{"formula": "Ta₂O₅", "sg": "Pbam, No. 55", "xc": "MACE-MPA-0 (machine-learned potential)", "mean atomic volume [Å^3/atom]": 17.4, "measured": "Ta2O5 (Pmmm): volume = 12.73 Å³/atom (diffraction)"}